BeCuSe2 [P-4m2, No. 115], spin-orbit: if heavy
functional: r2SCAN
ρ_ph(300 K) along the best-conducting direction (r2SCAN, SOC-corrected where applicable): 27.08 μΩ·cm
maximum-to-minimum directional resistivity ratio from r2SCAN with any spin-orbit coupling correction: 2.46
ρ_ph(77 K) from Ziman's resistivity formula: 5.94 μΩ·cm
phonon-limited TCR at room temperature (r2SCAN, including any SOC correction): 0.369 % per K
τ_Drude (300 K, r2SCAN, SOC-corrected where applicable): 14.1 fs
r²SCAN intraband plasma frequency with spin-orbit coupling correction, if any: 3.20 eV

Sc4O5 [I4/m, No. 87], spin-orbit: if heavy
functional: r2SCAN
ρ_ph(300 K) along the best-conducting direction (r2SCAN, SOC-corrected where applicable): 21.27 μΩ·cm
maximum-to-minimum directional resistivity ratio from r2SCAN with any spin-orbit coupling correction: 1.77
r2SCAN Ziman electron-phonon resistivity at 77 K, SOC-corrected where applicable: 1.43 μΩ·cm
phonon-limited TCR at room temperature (r2SCAN, including any SOC correction): 0.460 % per K
τ_Drude (300 K, r2SCAN, SOC-corrected where applicable): 9.1 fs
r²SCAN intraband plasma frequency with spin-orbit coupling correction, if any: 4.23 eV

Y3InN2 [P63/mmc]
functional: r2SCAN
ρ_ph(300 K) along the best-conducting direction (r2SCAN, SOC-corrected where applicable): 23.99 μΩ·cm

Y3GeSe2 [Immm, No. 71], spin-orbit: if heavy
functional: r2SCAN
ρ_ph(300 K) along the best-conducting direction (r2SCAN, SOC-corrected where applicable): 17.90 μΩ·cm
maximum-to-minimum directional resistivity ratio from r2SCAN with any spin-orbit coupling correction: 1.23
r2SCAN Ziman electron-phonon resistivity at 77 K, SOC-corrected where applicable: 3.00 μΩ·cm
phonon-limited TCR at room temperature (r2SCAN, including any SOC correction): 0.362 % per K
Drude scattering time τ at room temperature: 15.0 fs
intraband plasma energy at the r2SCAN level: 4.04 eV

Al12Zn2CdNi3 [P4/mmm, No. 123], spin-orbit: if heavy
functional: r2SCAN
ρ_ph(300 K) along the best-conducting direction (r2SCAN, SOC-corrected where applicable): 6.05 μΩ·cm
maximum-to-minimum directional resistivity ratio from r2SCAN with any spin-orbit coupling correction: 2.56
r2SCAN Ziman electron-phonon resistivity at 77 K, SOC-corrected where applicable: 0.80 μΩ·cm
phonon-limited TCR at room temperature (r2SCAN, including any SOC correction): 0.396 % per K
τ_Drude (300 K, r2SCAN, SOC-corrected where applicable): 17.1 fs
r²SCAN intraband plasma frequency with spin-orbit coupling correction, if any: 6.13 eV

WC-type molybdenum monocarbide, spin-orbit: if heavy
functional: r2SCAN
ρ_ph(300 K) along the best-conducting direction (r2SCAN, SOC-corrected where applicable): 7.80 μΩ·cm
maximum-to-minimum directional resistivity ratio from r2SCAN with any spin-orbit coupling correction: 1.30
r2SCAN Ziman electron-phonon resistivity at 77 K, SOC-corrected where applicable: 0.33 μΩ·cm
phonon-limited TCR at room temperature (r2SCAN, including any SOC correction): 0.542 % per K
τ_Drude (300 K, r2SCAN, SOC-corrected where applicable): 33.3 fs
r²SCAN intraband plasma frequency with spin-orbit coupling correction, if any: 4.17 eV

ScNa4As [P4/nmm, No. 129], spin-orbit: if heavy
functional: r2SCAN
ρ_ph(300 K) along the best-conducting direction (r2SCAN, SOC-corrected where applicable): 9.44 μΩ·cm
maximum-to-minimum directional resistivity ratio from r2SCAN with any spin-orbit coupling correction: 31.44
r2SCAN Ziman electron-phonon resistivity at 77 K, SOC-corrected where applicable: 2.69 μΩ·cm
phonon-limited TCR at room temperature (r2SCAN, including any SOC correction): 0.350 % per K
Drude scattering time τ at room temperature: 24.2 fs
intraband plasma energy at the r2SCAN level: 3.81 eV

CdPd4Si3 [Pmn2_1, No. 31], spin-orbit: if heavy
functional: r2SCAN
ρ_ph(300 K) along the best-conducting direction (r2SCAN, SOC-corrected where applicable): 33.41 μΩ·cm
maximum-to-minimum directional resistivity ratio from r2SCAN with any spin-orbit coupling correction: 1.31
r2SCAN Ziman electron-phonon resistivity at 77 K, SOC-corrected where applicable: 7.61 μΩ·cm
phonon-limited TCR at room temperature (r2SCAN, including any SOC correction): 0.350 % per K
τ_Drude (300 K, r2SCAN, SOC-corrected where applicable): 8.0 fs
r²SCAN intraband plasma frequency with spin-orbit coupling correction, if any: 4.07 eV

Be4NbSc3Si4 [P-3m1, No. 164], spin-orbit: if heavy
functional: r2SCAN
ρ_ph(300 K) along the best-conducting direction (r2SCAN, SOC-corrected where applicable): 25.13 μΩ·cm
maximum-to-minimum directional resistivity ratio from r2SCAN with any spin-orbit coupling correction: 1.68
ρ_ph(77 K) from Ziman's resistivity formula: 2.28 μΩ·cm
phonon-limited TCR at room temperature (r2SCAN, including any SOC correction): 0.427 % per K
τ_Drude (300 K, r2SCAN, SOC-corrected where applicable): 16.2 fs
r²SCAN intraband plasma frequency with spin-orbit coupling correction, if any: 3.22 eV

TiScB4 [P6/mmm, No. 191], spin-orbit: if heavy
functional: r2SCAN
ρ_ph(300 K) along the best-conducting direction (r2SCAN, SOC-corrected where applicable): 6.78 μΩ·cm
maximum-to-minimum directional resistivity ratio from r2SCAN with any spin-orbit coupling correction: 1.17
r2SCAN Ziman electron-phonon resistivity at 77 K, SOC-corrected where applicable: 0.16 μΩ·cm
temperature coefficient of the phonon-limited resistivity at room temperature: 0.561 % per K
τ_Drude (300 K, r2SCAN, SOC-corrected where applicable): 24.2 fs
r²SCAN intraband plasma frequency with spin-orbit coupling correction, if any: 5.33 eV

Pd2Na4O [I4/mmm, No. 139]
functional: r2SCAN
ρ_ph(300 K) along the best-conducting direction (r2SCAN, SOC-corrected where applicable): 6.32 μΩ·cm

YCa2Sr6O9 [P-31m, No. 162], spin-orbit: if heavy
functional: r2SCAN
ρ_ph(300 K) along the best-conducting direction (r2SCAN, SOC-corrected where applicable): 32.18 μΩ·cm
maximum-to-minimum directional resistivity ratio from r2SCAN with any spin-orbit coupling correction: 1.04
r2SCAN Ziman electron-phonon resistivity at 77 K, SOC-corrected where applicable: 2.22 μΩ·cm
temperature coefficient of the phonon-limited resistivity at room temperature: 0.432 % per K
τ_Drude (300 K, r2SCAN, SOC-corrected where applicable): 20.1 fs
r²SCAN intraband plasma frequency with spin-orbit coupling correction, if any: 2.71 eV

ScGa2Al [P4/mmm], spin-orbit: if heavy
functional: r2SCAN
ρ_ph(300 K) along the best-conducting direction (r2SCAN, SOC-corrected where applicable): 10.49 μΩ·cm
maximum-to-minimum directional resistivity ratio from r2SCAN with any spin-orbit coupling correction: 1.02
r2SCAN Ziman electron-phonon resistivity at 77 K, SOC-corrected where applicable: 1.36 μΩ·cm
phonon-limited TCR at room temperature (r2SCAN, including any SOC correction): 0.376 % per K
τ_Drude (300 K, r2SCAN, SOC-corrected where applicable): 11.1 fs
r²SCAN intraband plasma frequency with spin-orbit coupling correction, if any: 6.47 eV

ScTiRu2 [P4/mmm], spin-orbit: if heavy
functional: r2SCAN
ρ_ph(300 K) along the best-conducting direction (r2SCAN, SOC-corrected where applicable): 4.74 μΩ·cm
maximum-to-minimum directional resistivity ratio from r2SCAN with any spin-orbit coupling correction: 1.11
r2SCAN Ziman electron-phonon resistivity at 77 K, SOC-corrected where applicable: 0.62 μΩ·cm
phonon-limited TCR at room temperature (r2SCAN, including any SOC correction): 0.378 % per K
τ_Drude (300 K, r2SCAN, SOC-corrected where applicable): 27.8 fs
r²SCAN intraband plasma frequency with spin-orbit coupling correction, if any: 6.00 eV

Nb5As4Se [P-6m2, No. 187], spin-orbit: if heavy
functional: r2SCAN
ρ_ph(300 K) along the best-conducting direction (r2SCAN, SOC-corrected where applicable): 21.39 μΩ·cm
maximum-to-minimum directional resistivity ratio from r2SCAN with any spin-orbit coupling correction: 1.45
r2SCAN Ziman electron-phonon resistivity at 77 K, SOC-corrected where applicable: 3.32 μΩ·cm
phonon-limited TCR at room temperature (r2SCAN, including any SOC correction): 0.377 % per K
τ_Drude (300 K, r2SCAN, SOC-corrected where applicable): 26.8 fs
r²SCAN intraband plasma frequency with spin-orbit coupling correction, if any: 2.61 eV

disilver monofluoride [R-3m, No. 166], spin-orbit: if heavy
functional: r2SCAN
ρ_ph(300 K) along the best-conducting direction (r2SCAN, SOC-corrected where applicable): 8.56 μΩ·cm
maximum-to-minimum directional resistivity ratio from r2SCAN with any spin-orbit coupling correction: 7.80
r2SCAN Ziman electron-phonon resistivity at 77 K, SOC-corrected where applicable: 2.05 μΩ·cm
phonon-limited TCR at room temperature (r2SCAN, including any SOC correction): 0.360 % per K
τ_Drude (300 K, r2SCAN, SOC-corrected where applicable): 17.5 fs
r²SCAN intraband plasma frequency with spin-orbit coupling correction, if any: 4.82 eV

Ti7B10N2 [R-3m, No. 166]
functional: r2SCAN
ρ_ph(300 K) along the best-conducting direction (r2SCAN, SOC-corrected where applicable): 18.89 μΩ·cm

MnP-type nickel monosilicide, spin-orbit: if heavy
functional: r2SCAN
ρ_ph(300 K) along the best-conducting direction (r2SCAN, SOC-corrected where applicable): 8.89 μΩ·cm
maximum-to-minimum directional resistivity ratio from r2SCAN with any spin-orbit coupling correction: 1.08
r2SCAN Ziman electron-phonon resistivity at 77 K, SOC-corrected where applicable: 1.02 μΩ·cm
phonon-limited TCR at room temperature (r2SCAN, including any SOC correction): 0.392 % per K
Drude scattering time τ at room temperature: 18.0 fs
intraband plasma energy at the r2SCAN level: 5.41 eV
experiment: plasma energy = 3.8 eV (Drude fit to optical constants)

InTi2C [R-3m, No. 166], spin-orbit: if heavy
functional: r2SCAN
ρ_ph(300 K) along the best-conducting direction (r2SCAN, SOC-corrected where applicable): 10.52 μΩ·cm
maximum-to-minimum directional resistivity ratio from r2SCAN with any spin-orbit coupling correction: 3.73
r2SCAN Ziman electron-phonon resistivity at 77 K, SOC-corrected where applicable: 1.27 μΩ·cm
phonon-limited TCR at room temperature (r2SCAN, including any SOC correction): 0.429 % per K
τ_Drude (300 K, r2SCAN, SOC-corrected where applicable): 25.9 fs
intraband plasma energy at the r2SCAN level: 3.68 eV

MgScB4 [Pmmm, No. 47], spin-orbit: if heavy
functional: r2SCAN
ρ_ph(300 K) along the best-conducting direction (r2SCAN, SOC-corrected where applicable): 7.43 μΩ·cm
maximum-to-minimum directional resistivity ratio from r2SCAN with any spin-orbit coupling correction: 1.63
r2SCAN Ziman electron-phonon resistivity at 77 K, SOC-corrected where applicable: 0.28 μΩ·cm
temperature coefficient of the phonon-limited resistivity at room temperature: 0.577 % per K
τ_Drude (300 K, r2SCAN, SOC-corrected where applicable): 21.4 fs
r²SCAN intraband plasma frequency with spin-orbit coupling correction, if any: 4.80 eV

Y3C2 [P-3m1, No. 164]
functional: r2SCAN
ρ_ph(300 K) along the best-conducting direction (r2SCAN, SOC-corrected where applicable): 29.47 μΩ·cm

Ti3Be2Ge2 [Immm], spin-orbit: if heavy
functional: r2SCAN
ρ_ph(300 K) along the best-conducting direction (r2SCAN, SOC-corrected where applicable): 23.83 μΩ·cm
maximum-to-minimum directional resistivity ratio from r2SCAN with any spin-orbit coupling correction: 1.47
r2SCAN Ziman electron-phonon resistivity at 77 K, SOC-corrected where applicable: 2.74 μΩ·cm
phonon-limited TCR at room temperature (r2SCAN, including any SOC correction): 0.409 % per K
Drude scattering time τ at room temperature: 14.8 fs
intraband plasma energy at the r2SCAN level: 3.44 eV

Ti3LiN4 [C2/m, No. 12], spin-orbit: if heavy
functional: r2SCAN
ρ_ph(300 K) along the best-conducting direction (r2SCAN, SOC-corrected where applicable): 26.39 μΩ·cm
maximum-to-minimum directional resistivity ratio from r2SCAN with any spin-orbit coupling correction: 1.39
r2SCAN Ziman electron-phonon resistivity at 77 K, SOC-corrected where applicable: 1.87 μΩ·cm
temperature coefficient of the phonon-limited resistivity at room temperature: 0.473 % per K
τ_Drude (300 K, r2SCAN, SOC-corrected where applicable): 10.7 fs
r²SCAN intraband plasma frequency with spin-orbit coupling correction, if any: 3.87 eV

InRh2Sc [I4/mmm, No. 139]
functional: r2SCAN
ρ_ph(300 K) along the best-conducting direction (r2SCAN, SOC-corrected where applicable): 12.46 μΩ·cm